Calculated properties

[TM] Al6PAs3Sb2 (P-4m2): theoretical band gap = 0.9 eV
[HSE06] BaHgSe2 (Amm2), +2% uniaxial strain along [100], other dimensions held: theoretical band gap = 1.9 eV; vs lab value: unstrained BaHgSe2 (Pmc21): band gap 1.56 eV (optical diffuse reflectance spectroscopy)
[PBEsol] CoIrAg (I4mm): theoretical band gap = 0.0 eV
[HSE06] Sc3Sb2Se (Immm): theoretical band gap = 0.0 eV
[r2SCAN+D4] RbBe2F5 (C2), +4.5% shear strain between [010] and [100]: theoretical band gap = 8.3 eV
[PBEsol] Ta10VCr (C2/m): theoretical band gap = 0.0 eV
[LDA] Pb2AlTaO6 (Fm-3m): theoretical band gap = 2.6 eV
[HSE06] Pd3MgCu2 (P-3m1), on the lattice of Pd3AgCu2: theoretical band gap = 0.0 eV
[HSE06] Ba3Sr3As4P2 (P-62m): theoretical band gap = 1.0 eV
[r2SCAN+D3(BJ)-ATM] ZrSn2S3Se3 (P3m1), +1% biaxial strain in the (0001) plane, other dimensions held: theoretical band gap = 0.9 eV
[DD-PBE0+SOC] lanthanum yttriate (P-6m2): theoretical band gap = 4.3 eV
[r2SCAN] Y2NiZn (Amm2): theoretical band gap = 0.0 eV
[r2SCAN] LaSi2Al2 (I4/mmm), on the lattice of LaGa2Al2: theoretical band gap = 0.0 eV
[HSE12s+SOC] MoAlSi (Fdd2), on the lattice of TaAlSi: theoretical band gap = 0.0 eV
[r2SCAN] Ga2AlSbAs2 (Cm): theoretical band gap = 1.0 eV
[rev-vdW-DF2] MgHg6Te7 (R3m): theoretical band gap = 0.0 eV
[LDA (VWN)] PbSnSSe (P2/m), -0.5% uniaxial strain along [100]: theoretical band gap = 0.0 eV
[r2SCAN] Rh3Zn2Sb (P-3m1), +3% uniaxial strain along [11-20], other dimensions held: theoretical band gap = 0.0 eV
[EV93] SrP3 (C2/m): theoretical band gap = 0.9 eV
[WC] NaBaLaBr6 (P3): theoretical band gap = 3.2 eV
[HSE03] TiMo5AlAg (Pmm2): theoretical band gap = 0.0 eV
[HSE06] Cs3Ag2AuCl6 (C2/m): theoretical band gap = 4.8 eV
[GW (G₀W₀@r2SCAN)] AlBNP (Pmc2_1), +3% biaxial strain in the (100) plane, other dimensions held: theoretical band gap = 1.8 eV
[r2SCAN] yttrium orthoscandate (R3c): theoretical band gap = 5.1 eV; vs lab value: YScO3 (phase not stated): band gap 5.8 eV (film, co-sputtered on Ge)
[HSE06] La3YO (Pm-3m): theoretical band gap = 0.0 eV
[HSE06] Cd4SSe3 (R3m): theoretical band gap = 1.6 eV
[r2SCAN0] KNaO (P4/nmm): theoretical band gap = 4.9 eV
[PBEsol] SbNbO4 (P2_1/c): theoretical band gap = 2.1 eV; vs lab value: SbNbO4 (Pna21): band gap 3.12 eV (powder)
[HSE06+D3(BJ)] Pt4S5Se3 (Pm) (remark: doubtful: it relaxed to a cell whose proportions differ from the given one's by over 8%): theoretical band gap = 0.1 eV
[DD-PBE0] InAl2P3 (I-4m2), +2% biaxial strain in the (001) plane: theoretical band gap = 2.2 eV
[HSE06] SnPbZn2SeTe3 (Pm): theoretical band gap = 0.8 eV
[rVV10] Zr3S2Se4 (P-3m1), -2% biaxial strain in the (0001) plane: theoretical band gap = 0.0 eV